Measurements on BaTiO3 (P4mm) find a band gap of 3.3 eV (tetragonal). tetragonal barium metatitanate (No. 99) was studied in GW (G0W0 from PBE), where its calculated energy band gap equals 3.33 eV. Within PBE, tetragonal PtCo₂Ni (No. 123) (using the FeCo₂Ni cell parameters) is found to have a calculated energy band gap of 0.00 eV. monoclinic PbMg₅S₃Se₃ (No. 8) (at a pressure of 8 GPa) was studied in GW (G0W0 from PBE), where its calculated energy band gap equals 2.66 eV. GeSi5C2 (Pmm2) (+1% biaxial strain in the (001) plane) was studied in PBE+D3, where its calculated energy band gap equals 0.00 eV. An isolated sheet of Sb₄S₃Se₃ (biaxial strain ε∥ = +1%) was studied in LDA, where its calculated energy band gap equals 0.90 eV. Within WC, monoclinic TaBiV₂O₁₀ (No. 6) (remark: doubtful: the gap is so narrow that the bands may be crossed or inverted) is found to have a calculated energy band gap of 0.13 eV. Within r2SCAN, Pb2NCl (P-4m2) is found to have a calculated energy band gap of 0.00 eV. monoclinic Al₂ScInN₄ (No. 10) was studied in GW (G0W0 from PBEsol), where its calculated energy band gap equals 3.01 eV. Experiment gives Al0.75Ga0.25N (alloy, wurtzite, P63mc) a band gap of 5.25 eV (film, 300 K, deep-UV photoluminescence). Within LDA, monoclinic GaAl₃N₄ (No. 6) (+2.25% (001) biaxial strain, out-of-plane dimension fixed) is found to have a calculated energy band gap of 3.19 eV. Experiment gives unstrained CsMgCl3 (P63/mmc) a band gap of 8.5 eV. hexagonal CsMgCl3 (P63/mmc) (+1.5% uniaxial strain along [0001], other dimensions held) was studied in PBEsol, where its calculated energy band gap equals 4.90 eV. Within PBE, monoclinic Zr₂TiNiSi₄ (No. 6) ((100) biaxial strain, ε = -4.5%) is found to have a calculated energy band gap of 0.00 eV. orthorhombic NbHfSiGe (No. 47) (at a pressure of 10 GPa) was studied in BLYP, where its calculated energy band gap equals 0.00 eV. NaTaSO2 (P4/mmm) was studied in PW91, where its calculated energy band gap equals 1.25 eV. Within PBE0@PBE, TaNbO5 (P21/m) (+2.4% uniaxial strain along [010], other dimensions held) is found to have a calculated energy band gap of 4.22 eV. Within rVV10, L10 PtPd ((001) biaxial strain, ε = -1%) is found to have a calculated energy band gap of 0.00 eV. Within LDA (VWN), monoclinic CuInBr₄ (No. 12) is found to have a calculated energy band gap of 0.25 eV. Within HSE06@PBE, WMoO6 (C2/m) is found to have a calculated energy band gap of 1.92 eV. Within r2SCAN, monoclinic Sn₄Ge₄Se₇Te (No. 6) is found to have a calculated energy band gap of 0.91 eV. Within LDA, NbWMo2Ge8 (Pmmm) is found to have a calculated energy band gap of 0.00 eV. Within GW (G0W0 from PBEsol), rhombohedral Al₂CS (No. 160) is found to have a calculated energy band gap of 1.63 eV. trigonal W₃Mo₅N₈ (No. 164) (at a pressure of 12 GPa) was studied in vdW-DF-C09, where its calculated energy band gap equals 0.00 eV. Within GW (G0W0 from PBE), rhombohedral Bi₃AsSe₃ (No. 160) is found to have a calculated energy band gap of 1.70 eV. rhombohedral InAlSe₃ (No. 167) was studied in PBEsol, where its calculated energy band gap equals 0.00 eV. In experiments on BeTe (zinc blende, F-43m), the band gap is 2.8 eV (300 K, indirect, optical reflection). wurtzite beryllium telluride was studied in PBEsol, where its calculated energy band gap equals 2.05 eV.